DFT results

DFT-r2SCAN predicts that ordered Zr0.5Ti0.5Cu2In (P4/mmm) has a density of electronic states g(E) within roughly 0.2 eV on either side of the Fermi level of 0.395 states/eV per atom.
DFT-PBEsol predicts that PbSn2Si (I-42d) (uniaxial strain ∥ [110]: +2%, transverse dimensions constant) has a density of electronic states g(E) within roughly 0.2 eV on either side of the Fermi level of 0.094 states/eV per atom, a strain energy E_s of 3.121 meV atom⁻¹ and a σ (uniaxial, tension positive) of 1.532 GPa.
DFT-r2SCAN predicts that Tl4SbBi3 (P-43m) (at the lattice parameters of In4SbBi3) has a density of electronic states g(E) within roughly 0.2 eV on either side of the Fermi level of 0.132 states/eV per atom.
DFT-HSE06 predicts that Ag3Ba2P (Pmm2) has a density of electronic states g(E) within roughly 0.2 eV on either side of the Fermi level of 0.369 states/eV per atom.
DFT-PBEsol predicts that Co4YMg (F-43m) has a density of electronic states g(E) within roughly 0.2 eV on either side of the Fermi level of 1.269 states/eV per atom, a spin polarization near the Fermi level of -71.86 % and a highest spin moment of any atom of 1.301 μB. In the lab, Co4YMg (F-43m) shows an ordered moment of 1 μB (for Co, spontaneous magnetization per Co atom).
PBEsol+SOC gives InRu2Ta (Fm-3m) a density of electronic states g(E) within roughly 0.2 eV on either side of the Fermi level of 0.171 states/eV per atom.
DFT-HSE06 predicts that Sn2InAu (P4/mmm) (remark: doubtful) has a density of electronic states g(E) within roughly 0.2 eV on either side of the Fermi level of 0.395 states/eV per atom and a mean Fermi speed of 10.45 10⁵ m/s.
DFT-r2SCAN predicts that TaTiN (P4/mmm) has a density of electronic states g(E) within roughly 0.2 eV on either side of the Fermi level of 0.323 states/eV per atom, a mean Fermi speed of 3.813 10⁵ m/s, a polarization-averaged intraband plasma energy of 4.176 eV, an in-plane Drude plasma frequency of 4.354 eV, a ħω_p,c of 3.794 eV and a direction-averaged ρλ of 14.94 10⁻¹⁶ Ω m².
OFR2 gives ScRhPt2 (P4/mmm) (+2% uniaxial strain along [100], other dimensions held) a density of electronic states g(E) within roughly 0.2 eV on either side of the Fermi level of 0.861 states/eV per atom, a mean Fermi speed of 4.149 10⁵ m/s, a strain energy E_s of 5.815 meV atom⁻¹ and a σ (uniaxial, tension positive) of 6.184 GPa.
r²SCAN+SOC predicts that Zr2PtPd (Amm2) has a density of electronic states g(E) within roughly 0.2 eV on either side of the Fermi level of 0.461 states/eV per atom and a mean Fermi speed of 3.960 10⁵ m/s.
DFT-HSE06 predicts that InPtRhZr (I-4m2) has a density of electronic states g(E) within roughly 0.2 eV on either side of the Fermi level of 0.131 states/eV per atom.
PBEsol+D3 predicts that Cu2Sn3Al (Fmm2) has a density of electronic states g(E) within roughly 0.2 eV on either side of the Fermi level of 0.375 states/eV per atom.
optB86b-vdW gives Ni5Ta (Cmmm) a density of electronic states g(E) within roughly 0.2 eV on either side of the Fermi level of 0.790 states/eV per atom.
OFR2 predicts that Al2CuCo3 (P4mm) has a density of electronic states g(E) within roughly 0.2 eV on either side of the Fermi level of 0.624 states/eV per atom, a spin polarization near the Fermi level of -34.25 % and a highest spin moment of any atom of 1.469 μB.
DFT-HSE06 predicts that Ag2LaBaSb2 (P-3m1) has a density of electronic states g(E) within roughly 0.2 eV on either side of the Fermi level of 0.435 states/eV per atom.
OFR2 gives As4Te3 (R-3m) (under 1.5 GPa) a density of electronic states g(E) within roughly 0.2 eV on either side of the Fermi level of 0.104 states/eV per atom.
mBEEF gives ScHfIr2 (Cmmm) a density of electronic states g(E) within roughly 0.2 eV on either side of the Fermi level of 0.438 states/eV per atom and a mean Fermi speed of 5.602 10⁵ m/s.
DFT-HSE06 predicts that HfRu2B2 (I4/mmm) has a density of electronic states g(E) within roughly 0.2 eV on either side of the Fermi level of 0.356 states/eV per atom.
DFT (LDA) gives Ag5Ir2 (C2/m) a density of electronic states g(E) within roughly 0.2 eV on either side of the Fermi level of 0.839 states/eV per atom.
DFT-PBEsol predicts that Ta2Al3Si (Fmmm) has a density of electronic states g(E) within roughly 0.2 eV on either side of the Fermi level of 0.322 states/eV per atom.
DFT-PBEsol predicts that PdTi2Sb3 (P-4m2) (at the lattice parameters of Hf2PdSb3) has a density of electronic states g(E) within roughly 0.2 eV on either side of the Fermi level of 0.797 states/eV per atom.
WC predicts that MoPt3Al2 (P4/mmm) has a density of electronic states g(E) within roughly 0.2 eV on either side of the Fermi level of 0.493 states/eV per atom.
DFT-PBEsol predicts that ordered AlP0.5As0.5 (R-3m) (+2.4% (0001) biaxial strain, out-of-plane dimension fixed) has a density of electronic states g(E) within roughly 0.2 eV on either side of the Fermi level of 0.357 states/eV per atom, a strain energy E_s of 12.80 meV atom⁻¹ and a mean biaxial stress (tension positive) of 4.713 GPa.
DFT (LDA) predicts that MoVC2 (R3m) has a density of electronic states g(E) within roughly 0.2 eV on either side of the Fermi level of 0.493 states/eV per atom and a mean Fermi speed of 3.663 10⁵ m/s.